{"compound": "Ca2Pd4Ge3", "space_group": "Cmce", "system": "(111) surface plane", "method": "r²SCAN", "surface energy [J/m2]": 1.00}
{"compound": "TiIrZn", "space_group": "Pnma", "method": "r²SCAN", "shear modulus [GPa]": 49, "Young's modulus [GPa]": 134}
{"compound": "Zr3Tc2Zn", "space_group": "P4/mmm", "method": "r²SCAN", "volume [Å³/atom]": 18.0}
{"compound": "YSb3Te6", "space_group": "P21/m", "method": "HSE06", "computed least direct gap [eV]": 0.80}
{"compound": "CaS", "space_group": "F-43m", "method": "derived from DFT (r²SCAN)", "band gap of the r2SCAN run from which G0W0 starts [eV]": 4.13}
{"compound": "Th3Ni2B2C3", "space_group": "I4/mmm", "system": "(114) surface plane, no spin", "method": "r²SCAN", "surface energy [J/m2]": 1.53}
{"compound": "Na2GeO3", "space_group": "Cmc21", "method": "the RPA on the volume (on PBEsol's orbitals)", "volume by the RPA [Å³ per atom]": 13.88, "measured": "volume = 13.83 Å³/atom (diffraction)"}
{"compound": "LiCaPaF8", "space_group": "Pmmm", "method": "r²SCAN", "net magnetic moment [μB/atom]": 0.00}